formula & symmetry & system & theory & calculated Eg [eV] & experiment \\
\hline
pyrite IrO2 & - & - & hybrid DFT (HSE06) & 0.00 & IrO2 (rutile, P42/mnm): band gap 0 eV (metallic, no gap) \\
Cd2PbZnSTe3 & Amm2 & - & r²SCANh+SOC & 0.77 & - \\
Mg2CdHgTe4 (magnesium cadmium mercury telluride) & I-4, no. 82 & - & HISS+SOC & 2.02 & - \\
wurtzite-derived MgGeN2 & - & - & TASK & 4.25 & MgGeN2 (Pna21): band gap 4.28 eV (film, optical transmittance) \\
Ga2S3 & R-3c & - & evGW@r²SCAN & 1.81 & Ga2S3 (Cc): band gap 3.2 eV \\
intermetallic Rb2AgBi & Cmcm, no. 63 & - & DD-PBE0 & 1.28 & - \\
B4PAs2Sb & Pmm2, no. 25 & - & HISS+SOC & 1.57 & - \\
intermetallic Ca2Ga2In & Immm, no. 71 & - & DFT (r2SCAN) & 0.00 & - \\
Nb3Se2Te4 & P3m1, no. 156 & at a pressure of 1 GPa & rev-vdW-DF2 & 0.00 & - \\
intermetallic TiVTa6 & P4/mmm, no. 123 & - & HISS+SOC & 0.00 & - \\
intermetallic NbRuIrCu & Pmmm, no. 47 & - & vdW-DF-C09 & 0.00 & - \\
Li2TlAlSe4 (lithium thallium aluminum selenide) & I-4, no. 82 & -2% equibiaxial strain in (001) & DD-PBE0 & 2.49 & - \\